KMgSb (space group P4/nmm) | DFT (PBE) | volume 33 Å³/atom; vs lab value: volume = 31.65 Å³/atom (diffraction)
Al2PSb (space group R3m), biaxially strained by +1% in the (0001) plane | DFT (PBEsol) | volume 25 Å³/atom